Computed values

tetragonal ordered In0.5Ga0.5N (P-4m2) was studied in DFT (PBEsol), where its volume equals 13 Å³/atom.

alpha-AlNaO2 was studied in DFT-LDA, where its volume equals 9 Å³/atom.

Na3OCl (Pm-3m) (+1.5% biaxial strain in the (001) plane) was studied in r2SCAN meta-GGA, where its volume equals 18 Å³/atom. When unstrained Na3OCl (Pm-3m) is measured, the volume is 18.18 Å³/atom (diffraction).

InBNAs (R3m) was studied in DFT-LDA, where its volume equals 14 Å³/atom.

rhombohedral HgBaO2 (R-3m) (-1% biaxial strain parallel to (0001)) was studied in SCAN, where its volume equals 24 Å³/atom. In the lab, unstrained HgBaO2 (P6322) shows a volume of 20.59 Å³/atom (diffraction).

tetragonal TiH2 (pressure: 3 GPa) was studied in PET-OMAD-S (machine-learned potential), where its volume equals 7 Å³/atom. As measured, TiH2 (I4/mmm) at ambient pressure has a volume of 7.25 Å³/atom (diffraction).

Within PET-MAD-S 1.6 (machine-learned potential), rock-salt ScS is found to have a volume of 18 Å³/atom. Experiment gives it a volume of 17.23 Å³/atom (diffraction).

trigonal ordered GaP0.5Sb0.5 (P3m1) was studied in r2SCAN+D4, where its volume equals 24 Å³/atom.

Within MACE-MPA-0 (machine-learned potential), cubic TlCl (Fm-3m) is found to have a volume of 35 Å³/atom. As measured, TlCl (Pm-3m) has a volume of 29.68 Å³/atom (diffraction).

Within SCC-DFTB (tight binding), hcp Ag (pressure: 3 GPa) is found to have a volume of 19 Å³/atom. When Ag (P63/mmc) at ambient pressure is measured, the volume is 17.81 Å³/atom (diffraction).

Within PET-OMat-S+D3(BJ) (machine-learned potential), rhombohedral In2ScYN4 (R3m) is found to have a volume of 13 Å³/atom.

rhombohedral SnPbTe2 (R-3m) was studied in r2SCAN meta-GGA, where its volume equals 34 Å³/atom.

Within PET-OMAD-S (machine-learned potential), tetragonal ZrCo2Si2 (I4/mmm) is found to have a volume of 13 Å³/atom.

Within GFN1-xTB (tight binding), ZB GaAs is found to have a volume of 24 Å³/atom. Experimentally, GaAs (F-43m) has a volume of 22.59 Å³/atom (diffraction).

tetragonal GaBAs2 (P-4m2) (+1.2% biaxial strain parallel to (001)) was studied in MS2, where its volume equals 18 Å³/atom.

rhombohedral ordered InP0.5As0.5 (R-3m) was studied in DFT (PBEsol), where its volume equals 21 Å³/atom.

Within Tersoff (force field), tetragonal ordered Ge0.75Si0.25 (P-4m2) (-3% biaxial strain parallel to (001)) is found to have a volume of 21 Å³/atom.

rhombohedral AlCuTe2 (R-3m) was studied in PBE+U, where its volume equals 29 Å³/atom.

hcp Sc (P63/mmc) was studied in DFT (PBEsol), where its volume equals 24 Å³/atom. Measurements on it find a volume of 24.81 Å³/atom (diffraction).

Within DFT (PBEsol), wurtzite BP (pressure: 4 GPa) is found to have a volume of 11 Å³/atom. When BP (F-43m) at ambient pressure is measured, the volume is 11.77 Å³/atom (diffraction).

hexagonal HfP2 (P6/mmm) was studied in MACE-MPA-0 (machine-learned potential), where its volume equals 17 Å³/atom.

Within PET-OMat-S (machine-learned potential), hexagonal MgB2 (-0.5% [11-20] uniaxial strain) is found to have a volume of 10 Å³/atom. As measured, unstrained MgB2 (P6/mmm) has a volume of 9.68 Å³/atom (diffraction).

Within SevenNet-0 (machine-learned potential), merenskyite (PdTe2) (-0.8% biaxial strain parallel to (0001)) is found to have a volume of 26 Å³/atom. In the lab, unstrained PdTe2 (P-3m1) shows a volume of 23.90 Å³/atom (113 K, diffraction).

Within DFT (PBEsol), BaSe3 (P-421m) is found to have a volume of 27 Å³/atom. When BaSe3 (P-421m) is measured, the volume is 28.15 Å³/atom (diffraction).

Within r2SCAN meta-GGA, NaN3 (R-3m) (+0.8% biaxial strain in the (0001) plane) is found to have a volume of 14 Å³/atom.

defect chalcopyrite Al2HgSe4 was studied in PET-OMAD-S (machine-learned potential), where its volume equals 25 Å³/atom. When it is measured, the volume is 24.99 Å³/atom (diffraction).

Within DFT-LDA, defect chalcopyrite Ga2ZnSe4 (I-4) is found to have a volume of 23 Å³/atom.

rock-salt ScN (-3.6% biaxial strain parallel to (001)) was studied in DFT (PBEsol), where its volume equals 11 Å³/atom. When unstrained ScN (Fm-3m) is measured, the volume is 11.46 Å³/atom (diffraction).

Within PET-MAD-S 1.6 (machine-learned potential), CdO (Fm-3m) is found to have a volume of 13 Å³/atom. In the lab, CdO (Fm-3m) shows a volume of 12.94 Å³/atom (diffraction).

zinc-blende AlAs (F-43m) (-1.6% uniaxial strain along [001]) was studied in DFT (PBEsol), where its volume equals 23 Å³/atom. When unstrained AlAs (F-43m) is measured, the volume is 22.67 Å³/atom (diffraction).

MgAl2O4 spinel (Fd-3m) (at 4.5 GPa) was studied in PET-OMAD-S (machine-learned potential), where its volume equals 9 Å³/atom. In experiments on MgAl2O4 (Fd-3m) at ambient pressure, the volume is 9.45 Å³/atom (diffraction).

cubic In4Sb3N (P-43m) was studied in PET-OMAD-S (machine-learned potential), where its volume equals 29 Å³/atom.